Simulation summary

We ran WC on monoclinic Ca4Sn2SeO7 (Pm) and found that its calculated band gap is 0.29 eV. We ran hybrid DFT (HSE06) on orthorhombic Fe2InB2 (Cmmm) (remark: not the ground state) and found that its calculated band gap is 0.00 eV. We ran r2SCAN+SOC on tetragonal CsCdSb (P4/nmm) and found that its calculated band gap is 0.00 eV. When tetragonal Mg9InSn2 (P4/mmm) (same cell size and shape as Mg9InGa2) is calculated with hybrid DFT (HSE06), the calculated band gap is 0.00 eV. We ran DD-r2SCANH on monoclinic CsRbTlInTe2 (Pm) and found that its calculated band gap is 1.92 eV. When Na2HgBr2I2 (P1) is calculated with HSE03+SOC, the calculated band gap is 3.03 eV. We ran AM05 on Rb2SnF2Cl4 (C2/m) (on the lattice of Rb2GeF2Cl4) and found that its calculated band gap is 2.86 eV. We ran mBEEF on orthorhombic IrAsTe (Pmn2_1) (remark: doubtful: the gap is so narrow that the bands may be crossed or inverted) and found that its calculated band gap is 0.11 eV. When rhombohedral Sn7Si9 (R3m) (same cell size and shape as Ge7Si9) is calculated with DFT (r2SCAN), the calculated band gap is 0.00 eV. We ran hybrid DFT (HSE06) on monoclinic InGaAl4N3P3 (Cm) and found that its calculated band gap is 1.05 eV. We ran rVV10 on rhombohedral Y2CBr2 (R-3m) ([11-20]–[0001] shear strain: +1.2%) and found that its calculated band gap is 0.85 eV. When orthorhombic AuGaTeSe (I2_12_12_1) is calculated with DFT (LDA), the calculated band gap is 0.00 eV. We ran WC on NiIn2 (Fm-3m) (+2% biaxial strain in the (001) plane) and found that its calculated band gap is 0.00 eV. When chalcopyrite zinc silicon phosphide is calculated with Hartree-Fock, the calculated band gap is 7.50 eV. When it is measured, the band gap is 2.1 eV (chalcopyrite, earlier experiments on single crystals). We ran DFT-PBEsol on orthorhombic NbPtSi (Pnma) (same cell size and shape as HfPtSi) and found that its calculated band gap is 0.00 eV. We ran HSE12s on monoclinic Sr4PbTe3Se2 (Cm) and found that its calculated band gap is 2.32 eV. When cubic barium aluminum tantalate (Fm-3m) (under 5 GPa pressure) is calculated with evGW0@PBEsol, the calculated band gap is 5.59 eV. When tetragonal CaAl2GaSi (I4mm) (same cell size and shape as BaAl2GaSi) is calculated with DFT-PBEsol, the calculated band gap is 0.00 eV. We ran PBEsol+D3(BJ) on monoclinic La4N2S3 (C2/c) and found that its calculated band gap is 1.68 eV. When cubic W3Ti (Pm-3n) is calculated with hybrid DFT (HSE06), the calculated band gap is 0.00 eV. When tetragonal CaFe2S4 (I4/m) is calculated with MS-PBEl, the calculated band gap is 1.23 eV. We ran HSEsol+SOC on trigonal MgHg7SSe7 (P3m1) (remark: doubtful: the gap is so narrow that the bands may be crossed or inverted) and found that its calculated band gap is 0.10 eV. When tetragonal TiAuAl (I4mm) is calculated with hybrid DFT (HSE06), the calculated band gap is 0.00 eV. We ran hybrid DFT (HSE06) on hexagonal SiGe (P6_3mc) and found that its calculated band gap is 1.06 eV. In the lab, Si0.5Ge0.5 (alloy, amorphous) shows an optical gap of 1.43 eV (film, hydrogenated a-Si,Ge:H, about 50 at.% Ge, magnetron sputtered, Tauc plot).